Calculated properties

Crystal & Space group & Theory & Remark & Result & experimental value \\
\hline
KNiO₂ (potassium nickel oxide) & Cmcm, no. 63 & DFT (r2SCAN) & the magnetic order is undecided & largest atomic moment 0.64 μB; magnetisation 0.17 T & - \\
ScFe₂Si₂ (scandium iron silicide) & Pbcm, no. 57 & DFT-PBE & - & largest atomic moment 1.62 μB; magnetisation 0.00 T; lead of parallel spins over the best other order -48 meV per magnetic atom & - \\
Co(IO3)2 & P21 & DFT (r2SCAN) & - & largest atomic moment 2.56 μB; magnetisation 0.26 T; lead of parallel spins over the best other order 1 meV per magnetic atom & - \\
Gd₃O₂Cl₅ & P2₁/m, no. 11 & r2SCAN+rVV10 & the magnetic order is undecided & largest atomic moment 6.85 μB; magnetisation 0.00 T; lead of parallel spins over the best other order -2 meV per magnetic atom & - \\
KV₂O₅ (potassium vanadium oxide) & Cc, no. 9 & DFT (r2SCAN) & - & largest atomic moment 0.62 μB; magnetisation 0.00 T; lead of parallel spins over the best other order -2 meV per magnetic atom & - \\
TiNi₆Ga intermetallic & P4/mmm, no. 123 & DFT (r2SCAN) & the magnetic order is undecided & largest atomic moment 0.19 μB; magnetisation 0.08 T; size of the spin polarisation at Fermi level 70 %; lead of parallel spins over the best other order 3 meV per magnetic atom & - \\
Fe₂NiIrPt intermetallic & Cm, no. 8 & DFT (r2SCAN) & - & largest atomic moment 3.21 μB; size of the spin polarisation at Fermi level 24 %; lead of parallel spins over the best other order 10 meV per magnetic atom & - \\
KCrBr₃ (potassium chromium bromide) & P2₁/c, no. 14 & DFT (r2SCAN) & - & largest atomic moment 3.53 μB; magnetisation 0.00 T; lead of parallel spins over the best other order -4 meV per magnetic atom & - \\
double perovskite Ba₂MnMoO₆ & Fm-3m, no. 225 & hybrid DFT (HSE06) & - & largest atomic moment 4.23 μB; magnetisation 0.00 T & ordered moment = 4.04 μB (cubic rock-salt-ordered double perovskite, powder, for Mn, neutron diffraction) \\
Mn₃Fe₂B₂ (manganese iron boride) & Amm2, no. 38 & DFT (r2SCAN) & the magnetic order is undecided & largest atomic moment 3.16 μB; magnetisation 0.00 T; size of the spin polarisation at Fermi level 0.0 %; lead of parallel spins over the best other order -116 meV per magnetic atom & - \\
FeO₂ (iron oxide) & P2₁/c, no. 14 & r2SCAN+U & - & largest atomic moment 3.33 μB; magnetisation 0.00 T; lead of parallel spins over the best other order -37 meV per magnetic atom & - \\
KCoCrF₆ (potassium cobalt chromium fluoride) & F-43m, no. 216 & r2SCAN+U & - & largest atomic moment 2.65 μB; magnetisation 0.57 T; lead of parallel spins over the best other order 9 meV per magnetic atom & - \\
Li₅Mn₃Sb₄ (lithium manganese antimonide) & P-43m, no. 215 & DFT (r2SCAN) & - & largest atomic moment 4.38 μB; magnetisation 0.60 T; size of the spin polarisation at Fermi level 100 %; lead of parallel spins over the best other order 17.3 meV per magnetic atom & - \\
Mn₂CuAl intermetallic & Fm-3m, no. 225 & DFT (r2SCAN) & - & largest atomic moment 3.65 μB; magnetisation 0.00 T; size of the spin polarisation at Fermi level 0.0 %; lead of parallel spins over the best other order -15 meV per magnetic atom & - \\
Ba2Ni2O5 & P3m1 & r2SCAN+U & - & largest atomic moment 1.77 μB; magnetisation 0.08 T; lead of parallel spins over the best other order -133.4 meV per magnetic atom & - \\
WTcCl₆ (tungsten technetium chloride) & C2/m, no. 12 & r2SCAN+U+rVV10 & - & largest atomic moment 1.89 μB; magnetisation 0.00 T; lead of parallel spins over the best other order -17 meV per magnetic atom & - \\